Simulation summary

Task: estimate the DSH result for Hg1 S4 Sn1 Zn2 in I-42m, no. 121.
Answer: calculated minimum direct band gap 2.357 eV

Task: estimate the r²SCAN result for Ag1 In5 Ni3 in I-4m2, no. 119.
Answer: cell volume per atom 19.2 Å^3/atom

Q: What does r²SCAN give for Ge1 O8 Pb1 Zn4 in C2/m, no. 12?
A: The median ħω of optical transitions is 8.202 eV.

In the lab, TiO2 (P21/c) shows a bulk modulus of 304 GPa (powder, X-ray diffraction at 15-42 GPa).
Q: What does PET-OMAD-S (machine-learned potential) give for baddeleyite-type TiO2 in P21/c?
A: The bulk modulus is 199 GPa.

In experiments on HgTe (F-43m), the volume is 33.85 Å³/atom (diffraction).
Task: estimate the SOGGA result for wurtzite HgTe.
Answer: cell volume per atom 34.1 Å^3/atom

Q: What does HSE give for Cu4Zr2Te5S in Cm (+4.5% biaxial strain in the (001) plane)?
A: The lattice parameter a is 20.96 angstrom, the lattice constant b is 4.239 angstrom, the cell parameter along the c axis is 7.116 angstrom, the ρ_calc is 5.896 g/cm3, the mean distance to the closest neighbouring atom is 2.565 angstrom and the d_min(S–first shell) is 2.281 angstrom.

Task: estimate the HSE result for Br2 I4 Sn3 in P-3m1, no. 164.
Answer: calculated minimum direct band gap 2.246 eV

Q: What does HSE12 give for ordered RuAs1.5P0.5 in Pm, no. 6?
A: The onset of the high-absorption region (α ≥ 10/μm) is 2.130 eV, the reflectivity R(λ = 589 nm) is 44.27 %, the refractive index at 589 nm is 4.941, the extinction coefficient at 589 nm is 0.411, the refractive index at 193 nm is 2.242 and the extinction coefficient at 193 nm is 3.122.